GaSe (P63/mmc) by PBEsol => volume 24.3 Å³/atom; vs experiment: GaSe (P-6m2): volume 24.14 Å³/atom (diffraction)
Ti<sub>2</sub>Ag (Cmmm) by PBEsol => volume 16.4 Å³/atom
LiAgIn2Se4 (I-4) by HSE06 => volume 27.3 Å³/atom
WAs (Cmcm), ε<sub>biax</sub> = -1.5% in the (001) plane by PBEsol => volume 15.4 Å³/atom